Mg1 Pb2 S1 Se2 (#71); PBEsol; volume per atom: 25.1 Å3/atom
N2 Si1 Zn1 (#166); PBEsol; compression modulus: 251 GPa
cuprite Cu2O, uniaxially strained by +3% along [111]; rigid-ion Morse (force field); elastic strain energy: 1.881 meV/atom; uniaxial tensile stress (negative in compression): 1.538 GPa
ordered AlP0.5As0.5 (#160); PBE; volumetric mass density: 2.997 g/cm³; mean nearest-neighbour (NN) spacing: 2.410 Å; a: 3.971 Å; lattice parameter c: 19.46 Å; mean Al-site bond distance (CN = 4): 2.432 Å
Lu2Ge2O5 (P-3m1), at 6 GPa; PBEsol; computed smallest direct gap: 0.619 eV
N4 Si2 Zr1 (#160), ε_biax = +3.6% in the (0001) plane, all other strains zero; PBEsol; lowest Γ-point phonon frequency excluding acoustic modes (imaginary reported as negative): -110.6 cm-1; mean high-frequency relative permittivity: 7.978; mean long-wavelength refractive index: 2.825; ne − no: 0.172
wurtzite GaN (#186), under biaxial strain of +2% in the (0001) plane; PBEsol (remark: without LO-TO splitting); top zone-centre optical mode: 661 cm-1 [measured: unstrained GaN (P63mc): highest zone-centre phonon = 692 cm⁻¹ (300 K, inelastic x-ray scattering)]
Ag3 As1 Li3 P1 (#156); PBE; computed energy band gap: 0.00 eV
In2As2AlP5 (R3m); PBE (remark: doubtful: it includes the strain energy of another functional's geometry); E_form: -0.07 eV/atom
LaNdB4C4 (P4/m); MACE-MPA-0 (machine-learned potential); VRH shear modulus G: 101.0 GPa; Young's modulus (Voigt–Reuss–Hill average): 259.1 GPa; elastic constant C11: 454.1 GPa; elastic constant C12: 230.7 GPa; elastic constant C13: 83.13 GPa; elastic constant C33: 241.5 GPa
Co4 Hf1 Nb1 Si4 (#65), under biaxial strain of +1.6% in the (010) plane; MACE-MPA-0 (machine-learned potential); elastic strain energy: 5.683 meV/atom; avg. in-plane stress (+ = tension): 4.186 GPa
Ba1 Bi1 Fe1 O6 Sr1 (#216); PBE (remark: not the ground state); largest local spin magnetic moment μ_spin: 2.554 μ_B
Ba2 La1 O6 Ta1 (#25); SevenNet-0 (machine-learned potential); volume per atom: 18.7 Å3/atom
ordered Sc0.8Al0.1In0.1N (#166); PBE; volume per atom: 11.4 Å3/atom
Al1 B1 N2 (#8), under biaxial strain of +1.6% in the (100) plane; PBEsol (remark: without LO-TO splitting); top zone-centre optical mode: 1099 cm-1
ordered W0.5Mo0.5N (#164); PBEsol (remark: without LO-TO splitting); top zone-centre optical mode: 633 cm-1
C6 Ta2 Ti2 V1 Zr1 (#156), under biaxial strain of -3% in the (0001) plane; PBE (remark: doubtful: it includes the strain energy of another functional's geometry); elastic strain energy: 59.59 meV/atom
Zn6S4SeTe (P3m1); r²SCAN; E_form: -0.85 eV/atom
La1 N3 Sc2 (#164); PBE (remark: without LO-TO splitting); top zone-centre optical mode: 564 cm-1
Al1 B3 P4 (#215), uniaxially strained by +1.5% along [111]; PW91; computed energy band gap: 0.92 eV
C1 N1 Ti1 V1 (#160), +2.4% strain along the [0001] axis, no transverse cell relaxation; WC; computed energy band gap: 0.00 eV
Ni1 Si2 (#225), at 4.5 gigapascals; GFN1-xTB (tight binding) (remark: without LO-TO splitting); top zone-centre optical mode: 224 cm-1
Hf1 O7 Si1 Y2 (#8), uniaxially strained by +1% along [001]; LDA; elastic strain energy: 0.357 meV/atom; uniaxial tensile stress (negative in compression): 0.951 GPa
ordered Hf0.5Ti0.5SiO4 (#119), under biaxial strain of -2.4% in the (001) plane; rSCAN; computed smallest direct gap: 3.193 eV